CuAu-ordered CuInS2 [P-4m2], Zn substituting for In, 1 in 8 by HSE06 hybrid DFT → computed largest gap near EF 1.286 eV, computed energy gap between occupied and unoccupied states 0.000 eV [experimental value: undoped CuInS2 (chalcopyrite, I-42d): band gap = 1.5 eV (298 K)]
In4P3Sb [P1] by HISS → computed largest gap near EF 0.612 eV, computed energy gap between occupied and unoccupied states 0.612 eV
In4Al3P5Sb2 [Cm], neutral vacancy on the aluminum sublattice (V_Al) (site 3 of 3), 42 atoms per supercell by HSE06 hybrid DFT (remark: doubtful) → computed largest gap near EF 0.667 eV, net spin magnetisation per cell 1 μ_B
chalcopyrite copper aluminium ditelluride, gold dopant on an aluminum site (Au_Al), on 1 of 10 sublattice sites by DFT (PBEsol) → computed largest gap near EF 1.000 eV, computed energy gap between occupied and unoccupied states 0.000 eV [experimental value: undoped CuAlTe2 (I-42d): band gap = 2.06 eV (approximate)]
InGaS3 [P61] by r2SCAN meta-GGA → computed largest gap near EF 2.650 eV, computed energy gap between occupied and unoccupied states 2.650 eV [experimental value: band gap = 2.73 eV (imaging spectroscopic ellipsometry)]
In3GaAl2P6 [Pm], neutral antisite phosphorus on the aluminum sublattice (P_Al) (site 1 of 2), 24 atoms per supercell by r2SCAN meta-GGA → computed largest gap near EF 0.388 eV, computed energy gap between occupied and unoccupied states 0.050 eV
K2H2AlOF5 [Cmcm], germanium dopant on an aluminum site (Ge_Al), on 1 of 4 sublattice sites by DD-PBE0 (remark: doubtful) → computed largest gap near EF 5.020 eV
alpha-strontium metasilicate [C2/c] by PBE0 → computed largest gap near EF 7.154 eV, computed energy gap between occupied and unoccupied states 7.154 eV